Calculated properties

| Compound | Space group | System | Functional | Calculated energy gap [eV] | lab value |
|---|---|---|---|---|---|
| CsRbAg2S2 | P4mm | - | LDA | 0.5 | - |
| ScBiSbInO6 | R3 | at 6 GPa | HSE | 3.8 | - |
| YRuZn2 | I4/mmm | - | HSE | 0.0 | - |
| RbCl2F | P4/mmm | +1% axial strain in the [100] direction | vdW-DF-C09 | 2.0 | - |
| CsRb2LaI6 | R3 | - | evGW@r²SCAN | 6.8 | - |
| gallium tantalate | Cmmm | +2% axial strain in the [100] direction | GW (G0W0@PBE) | 3.4 | unstrained GaTaO4 (P2/c): band gap 4.61 eV (powder, diffuse reflectance) |
| PbBrI | R-3m | - | HSE12s | 2.7 | - |
| SrRu2SiGe | I4mm | - | HISS | 0.0 | - |
| Pb3CdSe4 | C2/m | ε_biax = -1.5% in the (010) plane | r²SCAN | 1.0 | - |
| Ba2AgAuO4 | C2/m | - | HSE | 2.1 | - |
| rutile-type ruthenium dioxide | - | - | optB86b-vdW | 0.0 | band gap 0 eV (rutile, metallic, no gap) |
| InAsS | P21/m | +0.8% axial strain in the [100] direction | HSE | 0.0 | - |